Computed values

[optB88-vdW] niobium mononitride (space group Fm-3m, no. 225): volume = 11.0 A^3/atom [expt.: volume = 10.50 Å³/atom (diffraction)]
[DFT-PBEsol] Pb2SnTiO6 (space group P4mm): volume = 13.0 A^3/atom
[PBE+D3(BJ)] In4TeSeS2 (space group R3m, no. 160): volume = 29.0 A^3/atom
[MACE-MPA-0 (machine-learned potential)] TiSiC2 (space group P3m1, no. 156): volume = 11.8 A^3/atom